Calculated properties

Formula & Space group & System & Functional & Remark & Result & measured \\
\hline
Rb2PdF6 & P6_3mc & - & r2SCAN+rVV10 & - & magnetization M 0.00 μB/atom & - \\
pucherite (bismuth vanadium tetraoxide) & - & - & HSE06 & - & theoretical energy band gap 3.66 eV & - \\
hexagonal tantalum heminitride & P-31m & - & r2SCAN, Reuss's bound at 300 K & - & bulk modulus (Reuss bound) at 300 K calculated with r²SCAN 293.6 GPa & Ta2N (phase not stated): bulk modulus 360 GPa \\
rocksalt yttrium monoarsenide & Fm-3m & - & G0W0@r2SCAN & - & G0W0 electron lifetime at 2 eV 11.4 fs; single-shot GW inelastic MFP of excited electrons at 2 eV 10.0 nm; single-shot GW inelastic MFP of excited electrons at 5 eV 2.3 nm; hot-hole lifetime at 2 eV (G0W0) 10.4 fs; hole λ_inel (2 eV, G₀W₀) 3.3 nm & - \\
delafossite AgAlO2 & R-3m & - & DD-RSH-CAM with spin-orbit coupling & - & theoretical energy band gap 3.48 eV & band gap 3.2 eV (3-layer polytype, powder, diffuse reflectance) \\
CdSnAsP & I212121 & gap: HSE06, wavelength: 589, thickness: 500 & HSE06 (with r2SCAN's spin-orbit coupling added) & - & theoretical E_g (with SOC) 0.71 eV; theoretical lowest direct gap minus fundamental gap (SOC included) 0.00 eV & - \\
Ta2Co3Ge & P6_3/mmc & - & r2SCAN & - & root-mean-square band velocity at E_F 1.56 10⁵ m/s; ħω_p,a 2.20 eV; b-axis plasma frequency 2.20 eV; c-axis plasma frequency 1.99 eV & - \\
Ni2PdSi & Cmcm & - & r2SCAN & - & shear modulus 68 GPa; Young modulus 182 GPa & - \\
(210)-oriented ScNiCu surface & Pnma & no spin & r2SCAN & - & surface energy γ 1.53 J/m² & - \\
α-Sr2Cu(BO3)2 & - & - & r2SCAN+U & with a line 89% as strong at 1295 cm⁻¹ & position of the strongest IR band 1181 1/cm & - \\
BiAl(BO3)2 & R-3 & - & HSEsol & - & magnetization M 0.00 μB/atom & - \\
(0001)-oriented Li2SrZn2Si2 surface & R-3m & - & r2SCAN & - & E_vac − E_F 3.23 eV & - \\
CaSiTeO6 & P312 & temperature: 300 & Boltzmann equation in PET-MAD, on a structure that the potential relaxed and DFT didn't & - & MLIP-BTE fraction of phonon thermal conductivity arising from intermode tunneling at 300 K 1.00 %; relative contribution of four-phonon processes to the scattering of heat-carrying modes at 300 K, from the Boltzmann transport equation with a machine-learned potential 3.0 %; Λ_50 at 300 K (phonon BTE, MLIP) 45.7 nm; aa component of the lattice thermal conductivity tensor at 300 K (phonon Boltzmann equation, ML interatomic potential) 17.81 W/(m·K); b-axis lattice thermal conductivity at 300 K (machine-learned interatomic potential, phonon BTE) 17.81 W/(m·K); lattice thermal conductivity along the c axis at 300 K (BTE, MLIP) 6.51 W/(m·K) & - \\
Sr2Zn2As3 & C2/m & - & HSE06 & - & a-axis lattice thermal conductivity at 300 K (BTE, HSE06) 1.72 W/(m·K); bb component of the lattice thermal conductivity tensor at 300 K (BTE with HSE06 force constants) 2.76 W/(m·K); c-axis κ_l at T = 300 K obtained by solving the BTE at the HSE06 level 1.88 W/(m·K); Λ at κ_cum/κ_L = 0.5 (HSE06 phonon BTE, 300 K) 21.7 nm; directionally averaged lattice thermal conductivity κ_L of the isotopically pure crystal at 300 K from the HSE06 phonon BTE 2.10 W/(m·K); proportion of heat-carrying phonon scattering due to 4-phonon interactions at 300 K (Peierls-Boltzmann equation, HSE06 hybrid functional) 6.0 % & - \\
Ta2Te3 & C2/m & - & optB86b-vdW & - & magnetization M 0.00 μB/atom & - \\
MnCo5Ga4 & P4/mmm & temperature: 300 & r2SCAN & - & four-phonon contribution to the total scattering rate of heat-carrying phonons at 300 K (BTE, r2SCAN) 13.8 %; phonon mean-free-path at a normalised accumulated thermal conductivity of 0.5 at 300 K (Peierls–Boltzmann equation, r²SCAN) 15.3 nm & - \\